{"formula": "SnGeO4", "sg": "P-421m", "case": "2 + 2 superlattice", "xc": "PET-OMat-S (machine-learned potential)", "volume [Å³/atom]": 11.2}
{"formula": "CoSiGe", "sg": "#125", "case": "SL with (m, n) = (2, 2)", "xc": "SevenNet-l3i5 (machine-learned potential)", "shear modulus (Hill average) [GPa]": 50.00, "Young's modulus (Hill average) [GPa]": 134.3, "Poisson's ratio (Hill average)": 0.343, "longitudinal speed of sound in a polycrystal [km/s]": 5.623, "transverse speed of sound in a polycrystal [km/s]": 2.749, "elastic Debye temperature [K]": 387.5}
{"formula": "FeNi2W", "sg": "P4/mmm", "xc": "PET-OMat-S (machine-learned potential)", "volume [Å³/atom]": 11.8}
{"formula": "HoCsSe2", "sg": "R-3m", "xc": "HSE06 hybrid DFT", "calculated band gap [eV]": 2.60}
{"formula": "AuIn2", "sg": "P63/mmc", "xc": "PET-OMAD-S (machine-learned potential)", "volume [Å³/atom]": 22.5, "lab value": "AuIn2 (Fm-3m): volume 22.91 Å³/atom (diffraction)"}
{"formula": "YSi2", "sg": "#191", "xc": "HSE12s", "calculated band gap [eV]": 0.00, "lab value": "YSi2 (phase not stated): band gap 0 eV (metallic, no gap)"}
{"formula": "ReGaSi", "sg": "#129", "xc": "r²SCAN-L", "mean electron effective mass [m_e]": 0.57}
{"formula": "Sc2InAlN4", "sg": "Pm", "xc": "LAK", "volume [Å³/atom]": 13.9}
{"formula": "ordered TaTeSe1.5S1.5", "sg": "#6", "case": "SL with (m, n) = (1, 1)", "xc": "DFT-LDA", "density of states within about 0.4 eV of the Fermi level [states/eV per atom]": 0.316}
{"formula": "ordered RuSi0.5Ge0.5", "sg": "#225", "case": "SL with (m, n) = (1, 1)", "xc": "RPA@r²SCAN", "formation energy [eV/atom]": -0.38}
{"formula": "ordered Pd2Te0.5S0.5", "sg": "#187", "case": "SL with (m, n) = (1, 1)", "xc": "DFT (PBEsol)", "formation energy [eV/atom]": -0.16}
{"formula": "VSe2", "sg": "#164", "xc": "rev-vdW-DF2", "remark": "not the ground state; doubtful", "volume [Å³/atom]": 19.6}
{"formula": "TiNb", "sg": "P-6m2", "case": "1 + 1 superlattice", "xc": "r2SCAN meta-GGA", "volume [Å³/atom]": 17.9}
{"formula": "SnWO4", "sg": "#109", "xc": "r2SCAN meta-GGA", "volume [Å³/atom]": 12.1, "lab value": "SnWO4 (Pnna): volume 13.65 Å³/atom (diffraction)"}
{"formula": "ordered Hf0.5Zr0.5NiAuAl", "sg": "#156", "case": "SL with (m, n) = (1, 1)", "xc": "r2SCAN meta-GGA", "formation energy [eV/atom]": -0.64}
{"formula": "ordered Hf0.5Zr0.5TiIr", "sg": "#44", "case": "SL with (m, n) = (1, 1)", "xc": "r2SCAN meta-GGA", "formation energy [eV/atom]": -0.86}
{"formula": "ordered Hf0.25Zr0.25Ti0.5Ge2", "sg": "#25", "case": "SL with (m, n) = (2, 2)", "xc": "DFT-LDA", "remark": "doubtful: the k-mesh, or the interpolation on it, may be too coarse", "density of states within about 0.4 eV of the Fermi level [states/eV per atom]": 0.347}
{"formula": "ScInNb2O8", "sg": "P2", "case": "1 + 1 superlattice", "xc": "DFT (PBEsol)", "static dielectric constant": 115.8}
{"formula": "ErPdAsP", "sg": "P4/nmm", "xc": "PBEsol+SOC", "net magnetic moment [μB/atom]": 0.58}
{"formula": "ScTiAu2", "sg": "Pmm2", "case": "3 + 3 superlattice", "xc": "DFT (PBEsol)", "longitudinal speed of sound in a polycrystal [km/s]": 3.947, "transverse speed of sound in a polycrystal [km/s]": 1.806, "elastic Debye temperature [K]": 232.9}
{"formula": "ordered Hf0.5Zr0.5NiAuSi2", "sg": "#115", "case": "SL with (m, n) = (2, 2)", "xc": "HSE06 hybrid DFT", "density of states within about 0.4 eV of the Fermi level [states/eV per atom]": 0.266}
{"formula": "Th2CuAgAsPO2", "sg": "#25", "case": "SL with (m, n) = (1, 1)", "xc": "r2SCAN meta-GGA", "reflectance at 589 nm [%]": 43.36, "refractive index at 589 nm": 4.580, "extinction coefficient at 589 nm": 1.099, "refractive index at 193 nm": 2.099, "extinction coefficient at 193 nm": 1.629}
{"formula": "Sc2Te3", "sg": "#109", "xc": "HSE06 hybrid DFT", "volume [Å³/atom]": 43.3, "lab value": "Sc2Te3 (Fddd): volume 29.41 Å³/atom (298 K, diffraction)"}
{"formula": "Re2S2TeSe", "sg": "P-4m2", "case": "2 + 2 superlattice", "xc": "r2SCAN meta-GGA", "volume [Å³/atom]": 20.4}
{"formula": "Au2InSn", "sg": "#187", "case": "SL with (m, n) = (1, 1)", "xc": "r2SCAN meta-GGA", "density [g/cm³]": 11.60, "mean distance to the nearest neighbour [Å]": 2.830, "lattice constant a [Å]": 4.285, "lattice constant c [Å]": 5.649, "mean distance from Sn to its 6 nearest neighbours [Å]": 2.852, "mean distance from In to its 6 nearest neighbours [Å]": 2.846}
{"formula": "AgSbTe", "sg": "#62", "xc": "LAK", "density of states within about 0.4 eV of the Fermi level [states/eV per atom]": 0.111}
{"formula": "MgCo2In", "sg": "#123", "xc": "DFT (PBEsol)", "formation energy [eV/atom]": 0.10}
{"formula": "YbPdSb", "sg": "F-43m", "xc": "HSE06 hybrid DFT", "calculated band gap [eV]": 0.00}
{"formula": "MnCoFe2Al8", "sg": "#123", "case": "SL with (m, n) = (1, 1)", "xc": "r²SCAN+SOC", "net magnetic moment [μB/atom]": 0.23}
{"formula": "BeCd2SSe2", "sg": "#44", "xc": "HSE06 hybrid DFT", "calculated band gap [eV]": 2.05}
{"formula": "CrIr3", "sg": "#221", "xc": "HSE06 hybrid DFT", "remark": "doubtful: it includes the strain energy of another functional's geometry", "formation energy [eV/atom]": -0.20}
{"formula": "K2FeRuO6", "sg": "#225", "case": "SL with (m, n) = (1, 1)", "xc": "CHGNet 0.3.0 (machine-learned potential)", "bulk modulus [GPa]": 126}